Calculated properties

With DFT (LDA), we obtain for tetragonal ditantalum silicide (Ta$_2$Si) (space group #140) (+1.2% [100] uniaxial strain) a near-Fermi-level density of states (DOS, window half-width ≈ 0.2 eV) of 0.571 states/eV per atom.

In experiments on Ru (P63/mmc), the volume is 13.55 Å³/atom (diffraction). Calculations on fcc elemental ruthenium with EAM (force field) yield an average volume per atom of 14 Å3/atom.

With DFT-HSE06, we obtain for monoclinic SrSi$_4$O$_9$ (space group #5) a calculated minimum direct band gap of 6.565 eV.

Calculations on monoclinic Hf$_3$Ca$_2$O$_8$ (space group #12) with DFT-PBEsol yield a mean high-frequency relative permittivity of 3.903 and a polarization-averaged long-wavelength refractive index of 1.976.

Calculations on cubic AuPtScMg (space group #216) (with the lattice vectors of MgScPtCu) with M06-SX yield a near-Fermi-level density of states (DOS, window half-width ≈ 0.2 eV) of 0.342 states/eV per atom and a mean Fermi velocity ⟨v$_F$⟩ of 10.64 10⁵ m/s.

With DFT-PBEsol, we obtain for TiNbRu4Rh2Al4 (space group C2/m) a longitudinal wave velocity of the polycrystalline aggregate of 6.643 km s⁻¹, a v$_t$ (polycrystal) of 3.656 km s⁻¹ and a Debye characteristic temperature from elastic data of 506.2 K.

Calculations on tetragonal ZnIrBa$_2$N (space group #123) (-2% [110] uniaxial strain) with DFT-r2SCAN (remark: without LO-TO splitting) yield a highest-frequency Γ mode without LO–TO splitting of 789 cm-1.

With r2SCAN+D3(BJ)-ATM, we obtain for cubic Sc$_4$CaSrO$_8$ (space group #216) (remark: without LO-TO splitting) a highest-frequency Γ mode without LO–TO splitting of 653 cm-1.

Calculations on monoclinic sodium metaborate (NaBO$_2$) (space group #15) (with the lattice vectors of AgBO$_2$) with PBEsol0 yield a calculated band-gap energy of 6.3 eV.

With DFT-HSE06, we obtain for trigonal V$_2$ZrBaO$_8$ (space group #164) a formation energy from the elements of -3.0 eV per atom.

Calculations on tetragonal GaFeMn (space group #107) with DFT-PBEsol yield a formation energy from the elements of -0.1 eV per atom.

Calculations on rhombohedral Hg$_3$S$_2$Se (space group #160) with DFT-r2SCAN yield a lowest optical phonon frequency at Γ (imaginary shown as negative) of 14.77 cm-1.

With DFT-HSE06, we obtain for monoclinic In$_2$Sr$_2$O$_2$Te$_3$ (space group #12) a Debye characteristic temperature from elastic data of 205.5 K.

Calculations on hexagonal GaHf$_2$C (space group #194) with DFT-r2SCAN yield a phonon-induced electrical resistivity parallel to the basal plane at 300 K of 13.81 μΩ·cm, a phonon-limited resistivity along the c axis at 300 K of 70.12 μΩ·cm, a λ$_{ep}$ of 0.284 and a 300 K electron mean free path of 9.976 nm.

With DFT-PBEsol, we obtain for tetragonal AlGaSrTe$_4$ (space group #125) a K$_0$ of 28 GPa.

With DFT (LDA), we obtain for orthorhombic Mn$_4$Ca$_2$N$_2$AsP (space group #38) (remark: not the ground state; doubtful: it includes the strain energy of another functional's geometry) a ΔE$_{mix}$ vs. Cmcm CaMn$_2$NP and Cmcm CaMn$_2$NAs of -2.003 meV/atom.

Calculations on monoclinic In$_2$CuAgS$_2$Te$_2$ (space group #5) with DFT-HSE06 yield a calculated minimum direct band gap of 0.959 eV.

In the lab, SiC (24-layer polytype, R3m) shows a volume of 10.37 Å³/atom (diffraction). Calculations on SiC (space group Amm2) with DFT-HSE06 yield an average volume per atom of 11 Å3/atom.

With optB88-vdW, we obtain for Ta4InC2P (space group P-6m2) a near-Fermi-level density of states (DOS, window half-width ≈ 0.2 eV) of 0.393 states/eV per atom.

With DFT-HSE06, we obtain for tetragonal Mg$_2$SrAs$_2$ (space group #139) a calculated minimum direct band gap of 1.769 eV and a median optical transition energy E$_{med}$ of 4.433 eV.

With PET-OMat-S (machine-learned potential), we obtain for trigonal Sn$_8$Eu$_3$Ca (space group #164) an average volume per atom of 31 Å3/atom.

With PET-OMAD-S (machine-learned potential), we obtain for half-Heusler MgPtSb (space group F-43m) an average volume per atom of 21 Å3/atom.

With DFT-PBEsol, we obtain for RbY2TlTe4 (space group P-6m2) a Debye characteristic temperature from elastic data of 180.4 K.

Calculations on cubic GaRhNbLi (space group #216) with DFT (LDA) yield a formation energy from the elements of -0.5 eV per atom.

With r2SCAN+D3(BJ), we obtain for K2Li2SeTe (space group P4mm) (+2.4% uniaxial strain along [110]) an energy difference ΔE with respect to the unstrained lattice of 2.067 meV/atom and an applied uniaxial stress (σ > 0 for tension) of 1.024 GPa.

With DFT-r2SCAN, we obtain for tetragonal Pt$_4$Ir (space group #87) (-1% [110] uniaxial strain) a near-Fermi-level density of states (DOS, window half-width ≈ 0.2 eV) of 1.449 states/eV per atom, an energy difference ΔE with respect to the unstrained lattice of 1.119 meV/atom and an applied uniaxial stress (σ > 0 for tension) of -2.479 GPa.

Calculations on rhombohedral ScCsTe$_2$ (space group #166) with mTASK yield an electron effective mass m* of 0.77 m_0.

Calculations on cubic PbIrScMg (space group #216) with DFT-r2SCAN yield a calculated band-gap energy of 0.3 eV.

Calculations on hexagonal TiW$_4$C$_5$ (space group #187) with rVV10 yield a total magnetic moment per atom of 0.1 μB per atom.

With DFT-PBEsol, we obtain for tetragonal SnAuCu (space group #139) (under uniaxial strain of +4.5% in the [110] direction, other dimensions fixed) a near-Fermi-level density of states (DOS, window half-width ≈ 0.2 eV) of 0.315 states/eV per atom, an energy difference ΔE with respect to the unstrained lattice of 13.18 meV/atom and an applied uniaxial stress (σ > 0 for tension) of 4.830 GPa.

Calculations on rhombohedral Pb$_2$SbBr (space group #166) with DFT-PBEsol yield a K$_0$ of 37 GPa.

With DFT-PBEsol, we obtain for tetragonal ZnRhHf$_4$ (space group #123) (biaxially strained by +3% in the (001) plane, cell otherwise fixed) (remark: without LO-TO splitting) a highest-frequency Γ mode without LO–TO splitting of 163 cm-1.